Q: What does HISS give for NbV (Pmm2, no. 25) (remark: doubtful: it relaxed to a cell whose proportions differ from the given one's by over 8%)?
A: The near-Fermi-level density of states (DOS, window half-width ≈ 0.2 eV) is 0.946 states/eV per atom.

Q: What does DFT (r2SCAN) give for Fe4IrGa5 (P4/mmm)?
A: The near-Fermi-level density of states (DOS, window half-width ≈ 0.2 eV) is 0.764 states/eV per atom, the spin polarization ratio near the Fermi energy is -58.82 % and the maximum site-projected spin moment is 2.187 Bohr magnetons.

Q: What does AM05 give for Ti4CrMoCo2 (P4/mmm)?
A: The near-Fermi-level density of states (DOS, window half-width ≈ 0.2 eV) is 1.058 states/eV per atom, the spin polarization ratio near the Fermi energy is -0.17 % and the maximum site-projected spin moment is 0.451 Bohr magnetons.

Task: estimate the DFT (r2SCAN) result for Sn₂MoS₂Se₄ (P3m1, no. 156) (at a pressure of 6 GPa).
Answer: near-Fermi-level density of states (DOS, window half-width ≈ 0.2 eV) 0.149 states/eV per atom

Q: What does DFT-PBEsol give for Mg3Pd4Al2 (P-3m1)?
A: The near-Fermi-level density of states (DOS, window half-width ≈ 0.2 eV) is 0.361 states/eV per atom.

Task: estimate the DFT-PBEsol result for Bi₂Ag (P-3m1, no. 164).
Answer: near-Fermi-level density of states (DOS, window half-width ≈ 0.2 eV) 0.636 states/eV per atom and average Fermi velocity 8.045 10⁵ m/s

Task: estimate the DFT (r2SCAN) result for SnCd₃O (Pm-3m, no. 221) (keeping the Ca₃SnO lattice).
Answer: near-Fermi-level density of states (DOS, window half-width ≈ 0.2 eV) 0.400 states/eV per atom, elastic stiffness coefficient c11 39.66 GPa, elastic stiffness coefficient c12 44.02 GPa and elastic stiffness coefficient c44 -8.47 GPa

Q: What does r2SCAN-L give for Fe6AlSi (P4/mmm)?
A: The near-Fermi-level density of states (DOS, window half-width ≈ 0.2 eV) is 0.426 states/eV per atom, the spin polarization ratio near the Fermi energy is -58.92 % and the maximum site-projected spin moment is 2.409 Bohr magnetons.

Q: What does DFT (LDA) give for ScCuZnAl (F-43m)?
A: The near-Fermi-level density of states (DOS, window half-width ≈ 0.2 eV) is 0.278 states/eV per atom and the average Fermi velocity is 8.175 10⁵ m/s.

Q: What does WC give for YRu2AsP (I4mm)?
A: The near-Fermi-level density of states (DOS, window half-width ≈ 0.2 eV) is 0.389 states/eV per atom.

Task: estimate the hybrid DFT (HSE06) result for SnCoIrMn (F-43m, no. 216).
Answer: near-Fermi-level density of states (DOS, window half-width ≈ 0.2 eV) 0.319 states/eV per atom, spin polarization ratio near the Fermi energy 8.93 %, G_H 69.99 GPa, Hill-averaged Young's modulus 182.2 GPa, elastic stiffness coefficient c11 203.6 GPa and elastic stiffness coefficient c12 127.5 GPa

Task: estimate the DFT (r2SCAN) result for Cu₃AgNi (Cm, no. 8).
Answer: near-Fermi-level density of states (DOS, window half-width ≈ 0.2 eV) 0.419 states/eV per atom

Task: estimate the rev-vdW-DF2 result for Pt₂TiSe₄Te₂ (Cm, no. 8) (keeping the ZrPt₂Se₄Te₂ lattice).
Answer: near-Fermi-level density of states (DOS, window half-width ≈ 0.2 eV) 0.302 states/eV per atom

Task: estimate the TASK result for NaRuO3 (P21/m).
Answer: near-Fermi-level density of states (DOS, window half-width ≈ 0.2 eV) 0.344 states/eV per atom, spin polarization ratio near the Fermi energy 99.98 % and maximum site-projected spin moment 0.625 Bohr magnetons

Task: estimate the DFT-PBEsol result for ZnCuNiY (R3m, no. 160) ([11-20] axis strained uniaxially by +1%).
Answer: near-Fermi-level density of states (DOS, window half-width ≈ 0.2 eV) 0.559 states/eV per atom, average Fermi velocity 5.161 10⁵ m/s, E_strained − E_unstrained 0.618 meV atom⁻¹ and σ (uniaxial, tension positive) 1.200 GPa

Task: estimate the TASK result for Bi₂LaIn₂Ag (P-3m1, no. 164) (keeping the AgLi₂LaBi₂ lattice).
Answer: near-Fermi-level density of states (DOS, window half-width ≈ 0.2 eV) 0.509 states/eV per atom

Q: What does DFT (r2SCAN) give for CoV₅Ge₂ (P-4m2, no. 115) (keeping the V₅CoSi₂ lattice)?
A: The near-Fermi-level density of states (DOS, window half-width ≈ 0.2 eV) is 0.716 states/eV per atom.

Task: estimate the v2-sregTM result for ReTa₄ (I4/m, no. 87) (at a pressure of 15 GPa).
Answer: near-Fermi-level density of states (DOS, window half-width ≈ 0.2 eV) 0.746 states/eV per atom

Q: What does hybrid DFT (HSE06) give for Cu₄KS₃ (P4/mmm, no. 123) (biaxial ε_∥ = +2%, (001) plane) (remark: doubtful: the k-mesh, or the interpolation on it, may be too coarse)?
A: The near-Fermi-level density of states (DOS, window half-width ≈ 0.2 eV) is 0.351 states/eV per atom, the E_strained − E_unstrained is 2.021 meV atom⁻¹ and the avg. in-plane stress (+ = tension) is 0.723 GPa.

Task: estimate the DFT (r2SCAN) result for Pd₆Se (R-3m, no. 166).
Answer: near-Fermi-level density of states (DOS, window half-width ≈ 0.2 eV) 0.790 states/eV per atom

Q: What does r2SCAN+rVV10 give for PbGe₂C (P3m1, no. 156) (keeping the SnGe₂C lattice)?
A: The near-Fermi-level density of states (DOS, window half-width ≈ 0.2 eV) is 0.278 states/eV per atom.

Q: What does BEEF-vdW give for AgCa₂Ge₂ (C2/m, no. 12)?
A: The near-Fermi-level density of states (DOS, window half-width ≈ 0.2 eV) is 0.330 states/eV per atom.

Q: What does DFT (LDA) give for Ga₅Mn₂Ti (I4/mmm, no. 139)?
A: The near-Fermi-level density of states (DOS, window half-width ≈ 0.2 eV) is 0.433 states/eV per atom, the spin polarization ratio near the Fermi energy is -6.80 % and the maximum site-projected spin moment is 2.362 Bohr magnetons.

Q: What does MN15-L give for La4O3 (I4/mmm) (+0.5% biaxial strain in the (001) plane)?
A: The near-Fermi-level density of states (DOS, window half-width ≈ 0.2 eV) is 0.645 states/eV per atom.

Task: estimate the LAK result for GaNi₅As (P4/mmm, no. 123).
Answer: near-Fermi-level density of states (DOS, window half-width ≈ 0.2 eV) 0.218 states/eV per atom

Q: What does DFT-PBEsol give for WMo2Ni (R-3m) (on the lattice of NbMo2Ni)?
A: The near-Fermi-level density of states (DOS, window half-width ≈ 0.2 eV) is 0.947 states/eV per atom and the average Fermi velocity is 4.220 10⁵ m/s.

Q: What does DFT-PBEsol give for Bi₂NiSc (P4/nmm, no. 129) (at a pressure of 1.5 GPa)?
A: The near-Fermi-level density of states (DOS, window half-width ≈ 0.2 eV) is 0.625 states/eV per atom.

Q: What does optB88-vdW give for InTiF₆ (R-3m, no. 166)?
A: The near-Fermi-level density of states (DOS, window half-width ≈ 0.2 eV) is 0.402 states/eV per atom and the maximum site-projected spin moment is 0.000 Bohr magnetons.

Task: estimate the AM05 result for FeB (Pnma, no. 62).
Answer: near-Fermi-level density of states (DOS, window half-width ≈ 0.2 eV) 0.810 states/eV per atom, spin polarization ratio near the Fermi energy -76.58 % and maximum site-projected spin moment 1.173 Bohr magnetons
In the lab, FeB (Pnma) shows an ordered moment of 1.1 μB (for Fe, 4 K, magnetisation).

Task: estimate the DFT (r2SCAN) result for Bi₂S₃ (R-3m, no. 166) (at a pressure of 2 GPa).
Answer: near-Fermi-level density of states (DOS, window half-width ≈ 0.2 eV) 0.156 states/eV per atom

Task: estimate the DFT (LDA) result for Pb2FeNbO6 (Fm-3m) (remark: not the ground state).
Answer: near-Fermi-level density of states (DOS, window half-width ≈ 0.2 eV) 0.258 states/eV per atom, spin polarization ratio near the Fermi energy 8.04 % and maximum site-projected spin moment 3.668 Bohr magnetons
In the lab, PbFe0.5Nb0.5O3 (alloy, rhombohedral perovskite, R3) shows an ordered moment of 0.8 μB (polycrystal, for Fe, 77 K, neutron diffraction).

Task: estimate the LAK result for GaCdTiMg (Pmmm, no. 47).
Answer: near-Fermi-level density of states (DOS, window half-width ≈ 0.2 eV) 0.434 states/eV per atom and average Fermi velocity 4.622 10⁵ m/s